Computed values

Calculations on ordered KInS1.5Te0.5 in C2 with hybrid DFT (HSE06) yield an electron effective mass of 0.32 m_e.
Calculations on TaMo2TiSi4 in Pmm2 ((100) plane strained biaxially by -2.4%) with DFT (r2SCAN) yield a volume of 14.5 Å³/atom.
Calculations on ordered Cd0.2Zn0.8S0.4Te0.6 in Cm with DFT-PBEsol yield a volume of 25.3 Å³/atom.
Calculations on alpha-GaAgO2 in R-3m with DFT (r2SCAN) yield a volume of 12.0 Å³/atom. Experimentally, GaAgO2 (Pna21) has a volume of 13.59 Å³/atom (293 K, diffraction).
Calculations on ordered Ba0.5Ca0.5PdSi in P4mm with MACE-MPA-0 (machine-learned potential) yield a volume of 23.5 Å³/atom.
With hybrid DFT (HSE06), we obtain for Mg2AgAlS4 in Fmm2 a volume of 22.0 Å³/atom.
With SevenNet-l3i5+D3(BJ) (machine-learned potential), we obtain for ordered Ga0.5Al0.5P0.5As0.5 in Pmm2 ((100) plane strained biaxially by +1.5%) a volume of 21.8 Å³/atom.
With SevenNet-0 (machine-learned potential), we obtain for NaPrRuH6 in F-43m a lowest optical phonon at the zone centre (negative if imaginary) of 102.5 cm⁻¹.
Calculations on RuHfSi in P-62m with DFT (LDA) (remark: doubtful: it includes the strain energy of another functional's geometry) yield a formation energy of -0.96 eV/atom.
Calculations on Zn3Hg2PbSe6 in Pmm2 with hybrid DFT (HSE06) yield a calculated band gap of 1.26 eV.
Calculations on Al2Mg3O6 in R3m with TPSSh yield a calculated band gap of 4.75 eV.
With PET-OMAD-S (machine-learned potential), we obtain for L21 AlRu2Nb a volume of 14.3 Å³/atom. As measured, it has a volume of 14.43 Å³/atom (diffraction).
With DFT (r2SCAN), we obtain for Sc8ZrN6 in R-3 (at 3 GPa) a lattice constant a of 5.540 Å, a lattice constant c of 23.56 Å, a density of 4.255 g/cm³, a mean distance to the nearest neighbour of 2.184 Å, a shortest distance from Zr to its first shell of neighbours of 2.283 Å and a longest distance from Zr to its first shell of neighbours of 2.283 Å.
Calculations on Al2NiRh4Cr in P4/mmm with DFT (r2SCAN) yield a magnetic moment of 0.64 μB/atom.
Calculations on V4WCr3N4 in Amm2 (on the lattice of Nb4WCr3N4) with hybrid DFT (HSE06) yield a density of states within about 0.4 eV of the Fermi level of 0.423 states/eV per atom.
With DFT-PBEsol, we obtain for Ir2Ca3Sr2 in C2/m a density of states within about 0.2 eV of the Fermi level of 0.470 states/eV per atom, a shear modulus (Hill average) of 19.13 GPa, a Young's modulus (Hill average) of 49.22 GPa, a Poisson's ratio (Hill average) of 0.286, a longitudinal speed of sound in a polycrystal of 3.335 km/s and a transverse speed of sound in a polycrystal of 1.824 km/s.
With AM05, we obtain for Sn2CoLa6 in P-62m ((0001) plane strained biaxially by +0.75%) a density of states within about 0.2 eV of the Fermi level of 1.395 states/eV per atom.
With HSE06+D3, we obtain for Sn3CdMg2O6 in Cm (shear strain of +6.75% between the [100] and [010] directions) a calculated smallest direct gap of 2.649 eV, a hole mass (harmonic mean over directions) of 0.866 m_e, an energy relative to the unstrained cell of 2.270 meV/atom and a shear stress of 0.670 GPa.
With hybrid DFT (HSE06), we obtain for Sn3CoAgAu7 in Imm2 a largest spin moment on one atom of 2.022 μB.
With DFT (r2SCAN), we obtain for MnWCaP2 in I-4m2 (uniaxial strain ∥ [100]: +2%) a calculated band gap of 0.00 eV.
With hybrid DFT (HSE06), we obtain for Al2Co3Ti3 in R32 a density of states within about 0.2 eV of the Fermi level of 0.498 states/eV per atom.
Calculations on B-Ta2O5 in C2/c (+2% biaxial strain in the (100) plane, other dimensions held) with BEEF-vdW yield an electron effective mass of 1.29 m_e.
With DFT-PBEsol, we obtain for Hg3STe2 in P3m1 (on the lattice of Cd3STe2) an elastic constant C44 of 10.33 GPa, a Poisson's ratio (Hill average) of 0.386, a longitudinal speed of sound in a polycrystal of 2.870 km/s, a transverse speed of sound in a polycrystal of 1.238 km/s and an elastic Debye temperature of 132.6 K.
Calculations on MgPd4Ag4 in I4/mmm (+3% biaxial strain in the (110) plane) with DFT-PBEsol yield a volume of 15.8 Å³/atom.
Calculations on V3SnO8 in P2 (+1.5% biaxial strain in the (100) plane) with MGGAC yield a calculated band gap of 0.00 eV.
Calculations on CoTi in Pnma with MACE-MPA-0 (machine-learned potential) yield a formation energy of -0.35 eV/atom. In the lab, CoTi (Pm-3m) shows a formation enthalpy of -82.6 kJ/mol (298 K, direct synthesis calorimetry).
With hybrid DFT (HSE06), we obtain for Bi2CoLa4 in I4/mmm a calculated band gap of 0.00 eV.
With DFT (r2SCAN), we obtain for MoNb5Si2 in P-4m2 (with the lattice vectors of V5MoSi2) a density of states within about 0.2 eV of the Fermi level of 0.734 states/eV per atom.
Calculations on Ba3SrAu2O in Cmme with DFT (r2SCAN) (remark: doubtful: it includes the strain energy of another functional's geometry) yield a formation energy of -1.25 eV/atom.
Calculations on ordered Hf2TiSi0.5Ge1.5 in Amm2 (uniaxial strain ∥ [100]: +2.4%) with DFT-PBEsol yield a volume of 17.5 Å³/atom.
With PBEsol+SOC, we obtain for NiPdPt2Co2 in P4mm ((001) plane strained biaxially by -1.5%) a density of states within about 0.2 eV of the Fermi level of 1.097 states/eV per atom, a largest spin moment on one atom of 1.853 μB and a largest orbital moment on one atom, in size of 0.090 μB.
With DFT-PBEsol, we obtain for Ni2NpGe2 in I4/mmm (remark: not the ground state) a density of states within about 0.2 eV of the Fermi level of 2.108 states/eV per atom, a spin polarisation near the Fermi level of 57.80 % and a largest spin moment on one atom of 3.417 μB.